With PBEsol+D3(BJ), we obtain for the (0 1 0) facet of O4 Si1 Sn1 in Cmmm (6.5 Å thick) an ionization energy of 7.57 eV.
Calculations on a freestanding sheet of Bi1 Sb1 Te3 in R3m (2-layer) with PBEsol+D3(BJ) (remark: doubtful) yield an ionization energy of 4.80 eV.
Calculations on a freestanding sheet of In6 S1 Se5 in Cm (2-layer) with r²SCAN+D3(BJ) (remark: doubtful) yield an ionization energy of 6.00 eV.
Calculations on the (112̄0) facet of wurtzite cadmium sulfide in P6₃mc (8.4 Å thick) with LDA yield an ionization energy of 6.34 eV. When CdS (P63mc) is measured, the ionisation energy is 7.21 eV.
With HSE, we obtain for a sheet of GeCrTe3 an ionization energy of 5.20 eV.
With GGA-PBEsol, we obtain for the (110) surface of zinc-blende AlP in F-43m (15.6 Å film) an ionization energy of 5.71 eV.
With rSCAN, we obtain for the (0 0 1) facet of indium(I) chloride in Cmcm (9.0 Å thick) an ionization energy of 5.45 eV.
Calculations on the (0001) facet of α-quartz silica in P3₁21 (11.0 Å thick) with PW91 yield an ionization energy of 8.17 eV. When SiO2 (amorphous) is measured, the ionisation energy is 9.4 eV.
Calculations on the (1 0 0) facet of B2 Mg1 S6 Sr2 in C2/m (9.7 Å thick) with GGA-PBE yield an ionization energy of 4.02 eV.
With r²SCAN, we obtain for the (112̄0) facet of S2 Sc1 Tl1 in P6₃/mmc (7.6 Å thick) an ionization energy of 4.93 eV.
With PBEsol+D3(BJ), we obtain for the (1 1 0) facet of gallium arsenide (10.0 Å thick) an ionization energy of 4.93 eV. In the lab, the (110) surface of GaAs (F-43m) shows an ionisation energy of 5.5 eV (zinc blende, single crystal, (110) face, cleaved in UHV).
Calculations on a freestanding sheet of Ga1 In1 S1 Se1 in P6₃mc (4-layer) with RPBE+D3 (remark: doubtful) yield an ionization energy of 5.49 eV.
Calculations on the (111) surface of Cs2SnI6 in Fm-3m (7.0 Å film) with GGA-PBE yield an ionization energy of 5.77 eV. When Cs2SnI6 (Fm-3m) is measured, the ionisation energy is 5.94 eV (powder, 300 K, UPS).
With HSE06@PBE, we obtain for the (112̄0) facet of Al1 Ga1 N2 in P3m1 (9.4 Å thick) an ionization energy of 6.72 eV.
With HSE, we obtain for the (112̄0) facet of silicon-XII (H-passivated thin film, t = 16.5 Å) an ionization energy of 4.68 eV.
Calculations on the (1 0 0) facet of tetragonal strontium magnesium tungstate (11.0 Å thick) with LDA yield an ionization energy of 5.77 eV.